tetragonal LiCu2TaSe4 [P-42m] by r²SCAN -> net magnetization 0.00 μ_B/atom
perovskite-type GdRh3B by r²SCAN -> net magnetization 1.27 μ_B/atom [lab value: saturation moment per atom 1.384 μB (cubic perovskite, powder, in a saturating field, SQUID magnetometry)]
LiY3Ga2 [P4/mmm] by r²SCAN -> net magnetization 0.00 μ_B/atom
half-Heusler ZrPdSn by r2SCANh -> net magnetization 0.00 μ_B/atom
hexagonal BaRh6B4 [P6/mmm] by r²SCAN -> net magnetization 0.00 μ_B/atom
tetragonal TlAg7Al8S16 [I-4] by r²SCAN -> net magnetization 0.00 μ_B/atom
Sr2ErMoO6 [P21/c] by r2SCAN+rVV10 (remark: 4f moments left out; the magnetic order is undecided) -> net magnetization 0.10 μ_B/atom
half-Heusler YNiBi by r²SCAN -> net magnetization 0.00 μ_B/atom
Ba(BF4)(PF6) [P-62m] by r²SCAN -> net magnetization 0.00 μ_B/atom
orthorhombic TcCd11As24 [C222] by r2SCAN+rVV10 (remark: the magnetic order is undecided) -> net magnetization 0.08 μ_B/atom
monoclinic KAsSe2 [Cc] by r2SCAN+rVV10 -> net magnetization 0.00 μ_B/atom
tetragonal ThGa2 [I41/amd] by GGA-PBEsol -> net magnetization 0.00 μ_B/atom